DFT results

ZnPbCs2Br6 in Pmm2, at 1 gigapascals by HSE06@PBE → theoretical direct gap E_g,dir 2.381 eV
HgKRbO2 in I4mm, under uniaxial strain of +2.4% in the [001] direction by PET-OMAD-S+D3(BJ) (machine-learned potential) → ΔE vs. the undeformed cell 2.421 meV/atom, σ (uniaxial, tension positive) 1.417 GPa
Zr2HfN3 in I4/mmm by optB86b-vdW → heat of formation -1.99 eV per atom
MoTi in Cmmm, -0.5% (001) biaxial strain by PBEsol → density of states within about 0.2 eV of the Fermi energy 1.232 states/eV per atom, ⟨v_F⟩ 4.356 10⁵ m/s
FeNi in P4/nmm, +1% (110) biaxial strain by PBE → cell parameter a 2.490 Å, c lattice constant 7.345 Å, density ρ 8.358 g cm⁻³, avg. NN distance r_NN 2.490 Å, minimum first-shell distance around Fe 2.490 Å, longest Fe bond length in the first coordination shell 2.630 Å; vs measured: unstrained FeNi (tetrataenite, P4/mmm): density 8.275 g/cm³ (calculated from cell)
AlBP2 in Pm, under uniaxial strain of +0.5% in the [001] direction by PBE0@PBE → theoretical VBM–CBM gap 1.99 eV
B3V3N8 in P-6, -4.5% uniaxial strain along [1-100] by r2SCAN → theoretical direct gap E_g,dir 0.741 eV
NiAs-type cobalt monosulfide by PBEsol → density of states within about 0.2 eV of the Fermi energy 0.801 states/eV per atom, ⟨v_F⟩ 2.976 10⁵ m/s
EuSnNP in P3m1 by PBE → heat of formation -0.03 eV per atom
FeIr3Sn4 in R3 by PET-OMat-S (machine-learned potential) (remark: not the ground state; without LO-TO splitting) → highest optical phonon frequency at Γ 195 cm⁻¹
Zn2CdMgS4 in Pm by PET-OMAD-S+D3(BJ) (machine-learned potential) (remark: without LO-TO splitting) → highest optical phonon frequency at Γ 381 cm⁻¹
BaSrHgAs2 in P3m1, +1.5% uniaxial strain along [1-100] by PBEsol → average volume per atom 29.9 A^3/atom
KAsO2 in Pbcm, -2% biaxial strain in the (100) plane by PBEsol → average volume per atom 17.4 A^3/atom; vs measured: unstrained KAsO2 (Pbcm): volume 18.03 Å³/atom (diffraction)
Zn2SiO4 in I-42d, +3.6% uniaxial strain along [001] by MACE-MPA-0 (machine-learned potential) → average volume per atom 11.9 A^3/atom; vs measured: unstrained Zn2SiO4 (R-3): volume 12.42 Å³/atom (diffraction)
HgCdSTe in P3m1, +2.4% uniaxial deformation along [0001], cell otherwise fixed by HSE06 → theoretical direct gap E_g,dir 0.263 eV
Pb2Sn2TeSSe2 in P4/mmm, -0.75% biaxial strain in the (100) plane by r²SCAN+rVV10 → average volume per atom 28.3 A^3/atom
VW2N3 in Immm by MACE-MPA-0 (machine-learned potential) (remark: not the ground state; without LO-TO splitting) → highest optical phonon frequency at Γ 617 cm⁻¹
Cd4Te3Se in P-43m by PBEsol → directionally averaged hole effective mass (harmonic mean) 0.125 mₑ
AlScMgO4 in R3m, under uniaxial strain of +0.8% in the [11-20] direction by PBEsol → average volume per atom 10.8 A^3/atom
ReMoS4, two-dimensional crystal, under an in-plane biaxial strain of +1.6% by PBEsol → density of states within about 0.2 eV of the Fermi energy 0.585 states/eV per atom, ΔE vs. the undeformed cell 5.441 meV/atom, mean normal membrane stress (tension positive) 1.712 N/m
4H-silicon carbide, +2.4% (0001) biaxial strain by r2SCAN → ΔE vs. the undeformed cell 21.07 meV/atom, average in-plane stress (tensile positive) 13.49 GPa
cubic Ag2O in Pn-3m by LDA (VWN) (remark: doubtful: so small a gap may close between the k-points) → theoretical VBM–CBM gap 0.03 eV; vs measured: band gap 1.4 eV
Pb2CuZr in P4/nmm by PET-OMat-S (machine-learned potential) → second-order elastic constant C44 2.96 GPa, Poisson's ratio (Voigt–Reuss–Hill average) 0.418, longitudinal sound speed in the polycrystalline material 2.972 km s⁻¹, shear sound speed (polycrystalline) 1.114 km s⁻¹, Debye temperature derived from elastic moduli 134.1 K
Pd2Ni2Co in R3m, lattice parameters set to CoNi2Cu2 values by AM05 → density of states within about 0.2 eV of the Fermi energy 1.113 states/eV per atom, DOS spin polarization near E_F -63.35 %, largest on-site spin moment 1.700 μB
PbSnGe2 in P-4m2, -1.5% biaxial strain in (110), no Poisson relaxation by PBEsol → ΔE vs. the undeformed cell 4.933 meV/atom, average in-plane stress (tensile positive) -1.727 GPa
PtLi8O6 in R-3, at 5 gigapascals by PBEsol (remark: without LO-TO splitting) → highest optical phonon frequency at Γ 706 cm⁻¹
SnSiC2 in R3m, +2.4% (0001) biaxial strain by PBEsol+D3 → lowest q = 0 optical phonon frequency ν_opt (minus sign if imaginary) 169.6 cm⁻¹
PbSbAsO6 in P312, +2.4% biaxial strain in the (0001) plane by LDA → ΔE vs. the undeformed cell 14.18 meV/atom, average in-plane stress (tensile positive) 7.149 GPa
CdMgSSe in Pmm2, -3% (001) biaxial strain by PET-OMAD-S (machine-learned potential) → average volume per atom 24.8 A^3/atom
HfSSe in P3m1, under uniaxial strain of -1.5% in the [1-100] direction by LDA → average volume per atom 21.7 A^3/atom
GaInTe2 in I222, under uniaxial strain of +1.5% in the [100] direction by PBE → longest Ga bond length in the first coordination shell 3.644 Å, mean ε_trans -0.383 %
SnGe3Se2S2 in Pm, +1.5% (001) biaxial strain by rev-vdW-DF2 → cell parameter a 4.401 Å, length of lattice vector b 3.931 Å, c lattice constant 10.96 Å, density ρ 4.896 g cm⁻³, avg. NN distance r_NN 2.513 Å, minimum first-shell distance around Se 2.614 Å